DFT results

Q: What does M05-2X give for the gallium vanadium oxide GaVO<sub>4</sub> (space group C2/m) (in the AlVO<sub>4</sub> lattice)?
A: The computed smallest direct gap is 7.319 eV.

Task: estimate the r2SCAN+rVV10 result for ScGeSbSe<sub>4</sub> (space group R3m).
Answer: density 5.262 g/cm³, mean distance to the nearest neighbour 2.684 Å, lattice constant a 3.896 Å, lattice constant c 39.99 Å and mean distance from the Se site to its first shell of neighbours 2.771 Å

Task: estimate the HISS result for the strontium silver gallium germanide SrAg<sub>2</sub>GaGe (space group I4mm).
Answer: computed band gap 0.0 eV

Task: estimate the DFT (PBEsol) result for the lithium oxide Li<sub>2</sub>O (space group Pnma) (uniaxially strained by +0.5% along [010]).
Answer: lowest optical phonon at the zone centre (negative if imaginary) 156.6 cm⁻¹, mean electronic relative permittivity 3.095 and long-wavelength refractive index (mean over directions) 1.759
Measurements on unstrained Li2O (Fm-3m) find an electronic permittivity of 2.68 (infrared reflectivity) and a refractive index of 1.644 (at 589 nm, handbook value).

Task: estimate the DFT (r2SCAN) result for RbK3Zn2As2H2 (space group Pm) (uniaxially strained by -3.6% along [001]).
Answer: lattice constant a 7.025 Å, lattice constant b 4.191 Å, lattice constant c 9.278 Å, density 3.118 g/cm³, mean distance to the nearest neighbour 2.335 Å and shortest distance from As to its first shell of neighbours 2.416 Å

Q: What does hybrid DFT (HSE06) give for ordered W<sub>0.5</sub>Mo<sub>0.5</sub>O<sub>3</sub> (space group R3m)?
A: The lowest optical phonon at the zone centre (negative if imaginary) is 27.63 cm⁻¹.

Q: What does DFT (PBEsol) give for ordered Hg<sub>0.25</sub>Mg<sub>0.75</sub>Te (space group Amm2) (uniaxially strained by -1% along [001])?
A: The energy relative to the unstrained cell is 0.204 meV/atom and the uniaxial stress, positive in tension is -0.192 GPa.

Q: What does DFT (PBEsol) give for Sr<sub>4</sub>NiPtCu<sub>2</sub>P<sub>4</sub> (space group Imm2) ((001) biaxial strain, ε<sub>∥</sub> = +2%, ε<sub>⊥</sub> = 0) (remark: without LO-TO splitting)?
A: The highest zone-center phonon frequency is 316 cm-1.